Calculated properties

RbH$_2$PO$_3$Te (No. 8) was studied in MACE-MPA-0 (machine-learned potential), where its ΔE$_f$ equals -1.50 eV atom⁻¹.
GeYSbSe$_4$ (No. 119) was studied in DFT-LDA, where its ΔE$_f$ equals -0.75 eV atom⁻¹.
In$_5$Sn (No. 155) was studied in MACE-MPA-0 (machine-learned potential), where its ΔE$_f$ equals 0.01 eV atom⁻¹.
Within r2SCAN+rVV10, Ce$_2$ZrO$_6$ (No. 164) (remark: doubtful: it includes the strain energy of another functional's geometry) is found to have a ΔE$_f$ of -3.80 eV atom⁻¹.
TiTa$_2$Nb$_2$N$_5$ (No. 139) was studied in DFT (r2SCAN), where its ΔE$_f$ equals -1.25 eV atom⁻¹.
Cu3AsS4 (Pmn21) was studied in SCAN (remark: doubtful: it includes the strain energy of another functional's geometry), where its ΔE$_f$ equals -0.30 eV atom⁻¹. Experimentally, it has a formation enthalpy of -172.2 kJ/mol, or -0.2231 eV/atom (powder, 298 K, EMF).
Within DFT (PBEsol), ordered W$_{0.5}$Mo$_{0.5}$O$_3$ (No. 25) (remark: doubtful: it includes the strain energy of another functional's geometry) is found to have a ΔE$_f$ of -2.06 eV atom⁻¹.
Within revPBE, W$_8$CoNiSi$_2$ (No. 89) (remark: doubtful: it includes the strain energy of another functional's geometry) is found to have a ΔE$_f$ of -0.07 eV atom⁻¹.
YSc$_3$O$_6$ (No. 146) was studied in revPBE (remark: doubtful: it includes the strain energy of another functional's geometry), where its ΔE$_f$ equals -3.36 eV atom⁻¹.
ordered BaHf$_{0.5}$Zr$_{0.5}$O$_3$ (No. 123) was studied in DFT (r2SCAN), where its ΔE$_f$ equals -3.63 eV atom⁻¹.
PtMn$_3$O$_7$ (No. 11) was studied in PBE+U, where its ΔE$_f$ equals -1.42 eV atom⁻¹.
Ba$_2$TiSnO$_6$ (No. 38) was studied in DFT (PBE) (remark: doubtful: it includes the strain energy of another functional's geometry), where its ΔE$_f$ equals -2.71 eV atom⁻¹.